HgPbS2 in P-4m2, P = 0.5 GPa
functional: rVV10
atomic volume: 31.4 Å3/atom

BeMg2Zn2Te5 in R3m
functional: r²SCAN
electron band mass: 0.17 m₀

YAsO2F2 in P-4m2
functional: HSE
calculated band-gap energy: 1.05 eV

ordered MgAgGaSe1.5S1.5 in P1
functional: r2SCAN+D3(BJ)
formation enthalpy: -0.90 eV per atom

ScNb2B6 in P6/mmm
functional: r²SCAN
basal-plane resistivity due to electron-phonon scattering at 300 K: 7.522 μΩ cm
phonon-induced electrical resistivity in the c direction at 300 K: 8.860 μΩ cm
electron-phonon coupling parameter: 0.329
average distance an electron travels between collisions at 300 K: 14.56 nm

chalcopyrite CuInS2 in I-42d
functional: DFT-LDA
remark: without LO-TO splitting
maximum zone-center phonon frequency (no LO-TO splitting): 332 cm⁻¹
experimental value: highest zone-centre phonon = 328 cm⁻¹ (infrared spectroscopy)

Ga3P3Te4Se2 in P-1
functional: GGA-PBEsol
DOS within ~0.4 eV of E_F: 0.358 states/eV per atom

CaAuO2 in C2/m, on the lattice of SrAuO2
functional: PET-OMAD-S (machine-learned potential)
remark: without LO-TO splitting
maximum zone-center phonon frequency (no LO-TO splitting): 544 cm⁻¹

CdAg2SnTe4 in I-42m
functional: HSE
atomic volume: 34.1 Å3/atom

HfPtSi in F-43m, +2% [001] uniaxial strain, lateral dimensions fixed
functional: MGGAC
calculated smallest direct gap: 2.372 eV

MgHg2Zn2S5 in R3m
functional: vdW-DF
atomic volume: 24.8 Å3/atom

PNO in Cc
functional: rev-vdW-DF2
atomic volume: 12.4 Å3/atom